First-principles data

Formula & Symmetry & Method & Result & measured \\
\hline
RbIrCdIn₂ & P4/mmm & r2SCAN & λ at the reflectance dip 410 nm; reflectance at the dip 43 % & - \\
Au₆GaGe & P1̄ & r2SCAN & lightness in the CIE L*a*b* color space 89; redness (a*) -1; b* value 4; chroma in the CIE L*a*b* colour space 4 & - \\
Am(SO₄)(OH) & P2₁/c & r2SCAN & Am spin moment magnitude (with SOC) 5.32 μB; total spin mag. moment incl. SO coupling 5.84 μB per formula unit & - \\
MnNi₉Sn₂ & P4/mmm & r2SCAN & avg. Bader vol. (Mn) 10.2 Å3; avg. Bader vol. (Ni) 11.8 Å3; avg. Bader vol. (Sn) 14.7 Å3 & - \\
Y₅Ga₂Bi & I4/mcm & r2SCAN & Bi 6s orbital occupancy per atom 1.6; centre of gravity of the occupied Bi 6s states with respect to the Fermi energy -11.51 eV; Bi 6p orbital occupancy per atom 3.8; centre of gravity of the occupied Bi 6p states with respect to the Fermi energy -3.15 eV & - \\
Ba4Ga5 & P63/mmc & r2SCAN & unscreened Drude plasma frequency ħω_p 2.34 eV; lowest bulk plasmon energy 10.12 eV; −ε1/ε2 at 633 nm 0.00; solar absorptivity of the opaque material 46 %; luminous transmittance T_lum for a 10 nm thin film 25 %; width of the photon-energy range with hyperbolic dispersion 0.00 eV & - \\
Ba₂Mo₃O₁₀ & C2/m & r2SCAN+U shifted to the HSE06 gap & zero-frequency electronic refractive index 2.48; clamped-ion dielectric permittivity ε(∞) 6.16; refractive index n (λ = 589 nm) 2.45; birefringence Δn at long wavelengths 0.212; birefringence value (Δn) at λ = 589 nm 0.387; direct optical absorption onset E_onset at 1 μm⁻¹ 1.43 eV & - \\
Cu₂WO₄ & P1̄ & HSE06 & computed smallest valence-to-conduction band separation at the same k-point 2.35 eV; computed band gap in the presence of spin-orbit coupling 2.29 eV; computed minimum vertical band gap in the presence of SOC 2.29 eV & Cu2WO4 (P1): band gap = 1.97 eV (powder, diffuse reflectance) \\
Ca₄Ag₃In & R3̄m & r2SCAN & ε2 at 3 eV excluding the intraband (Drude) term 7.3; ε2 at 5 eV excluding the intraband (Drude) term 3.4 & - \\
La₅Au₂O₂ & Fmmm & r2SCAN+rVV10 & ωp 1.78 eV; root mean square (RMS) electron velocity on the Fermi surface 2.49 ×10⁵ m/s; resistivity–mean free path product (ρλ) 41.8 ×10⁻¹⁶ Ω m²; lowest free-carrier plasma energy 1.30 eV; maximum plasma frequency 2.14 eV; ρλ product along the best axis 30.0 ×10⁻¹⁶ Ω m² & - \\
A-site-ordered perovskite LaCu₃Fe₄O₁₂ & - & HSE06 & maximum absolute local magnetic moment on Fe (atomic-sphere integration) 3.99 μB & ordered moment = 4.03 μB (for Fe, 50 K, neutron powder diffraction) \\
VCr₂Mn & Immm & r2SCAN & mean net atomic charge of V from Bader analysis 0.51 e; mean net atomic charge of Cr from Bader analysis -0.05 e; mean net atomic charge of Mn from Bader analysis -0.41 e & - \\
ThPuBr6 & R-3 & r2SCAN+U & magnitude of the Br quadrupole coupling constant 81.9 MHz; highest zero-field quadrupole resonance frequency of the Br nuclei 41.9 MHz & - \\
C₁₀H₁₀N₄O₄S₂ & P2₁/c & r2SCAN + SOC & r2SCAN band gap with spin-orbit coupling 2.55 eV & - \\
La₂H₂I₃Cl & P3m1 & r2SCAN + SOC & hole-band spin splitting 10 meV; conduction band spin-splitting energy 0.00 meV & - \\
Rb2(SH)Br & P21/m & r2SCAN+rVV10 shifted to the HSE06 gap & zero-frequency electronic refractive index 1.64; clamped-ion dielectric permittivity ε(∞) 2.69; refractive index n (λ = 589 nm) 1.67; birefringence Δn at long wavelengths 0.004; birefringence value (Δn) at λ = 589 nm 0.007; Abbe number 33 & - \\